At the PBE+D3 level, rhombohedral bismuth triiodide shows a lattice parameter a of 7.525 angstrom and a length of lattice vector c of 20.632 angstrom. Experiment gives it a = 7.525, c = 20.72 Å (rhombohedral layered, hexagonal setting, X-ray diffraction).
According to rev-vdW-DF2, Co3Sn2S2 [R-3m] has a lattice parameter a of 5.353 angstrom and a length of lattice vector c of 13.091 angstrom. When Co3Sn2S2 (R-3m) is measured, a = 5.367 Å (rhombohedral).